First-principles data

## (100) RbAgInCl6 surface in C2, No. 5, 10.4 Å thin film
DFT-LDA results
E_vac − E_F: 6.45 eV

## In4TeSe2S in Pm, No. 6, substitutional lead on the indium site (site 4 of 8), 1 in every 16 substituted
DD-RSH-CAM results
remark: doubtful
total magnetic moment per cell: 0.500 Bohr magnetons
largest single-site spin moment (m_max): 0.062 Bohr magnetons

## (001) NpSi surface in Cmcm, No. 63, 6.8 Å thin film
HSE06 hybrid DFT results
computed band gap: 0.00 eV

## Cu3Si2 in R-3m, No. 166, neutral antisite silicon on the copper sublattice (next to 6 Cu and 6 Si), Si-rich limit, 35-atom supercell
vdW-DF3-opt2 results
remark: doubtful: it includes the strain energy of another functional's geometry
energy of formation: 1.33 eV

## Co2NiCuAl4 in P4/mmm
N12 results
N(E) within ~0.4 eV of E_F: 0.543 states/eV per atom
spin polarisation in the vicinity of the Fermi level: -3.23 %
largest single-site spin moment (m_max): 0.229 Bohr magnetons

## Pb2CdSnSe4 in R-3m, No. 166, neutral interstitial copper atom, 32 atoms per supercell, pure elements as reference
HSE06 hybrid DFT results
remark: doubtful: it includes the strain energy of another functional's geometry
energy of formation: 1.02 eV

## beta-InSe, substitutional iron on the indium site, 1 in every 16 substituted
TASK results
computed largest E_g near the Fermi energy: 0.503 eV
computed HOMO-LUMO energy gap ΔE_HL: 0.503 eV
measured: undoped InSe (P63/mmc): band gap 1.34 eV (12 K, photoluminescence)

## (100) barite-type BaCrO4 surface, 9.0 Å thin film
DFT (PBEsol) results
γ_surf: 0.46 J/m2

## MgCu2SiS3Se in Cm
HSE06 hybrid DFT results
a: 5.480 Å
lattice parameter b: 5.479 Å
unit-cell parameter c: 6.493 Å

## CaMgZnGe2 in F222
HSE06 hybrid DFT results
computed band gap: 0.00 eV

## (010) CoPS surface in Pmn21, No. 31, 13.1 Å thin film
DFT-LDA results
remark: doubtful
E_vac − E_F: 5.04 eV

## (001) ScFe4Si2 surface in P42/mnm, No. 136, 9.3 Å thin film
DFT-LDA results
computed band gap: 0.00 eV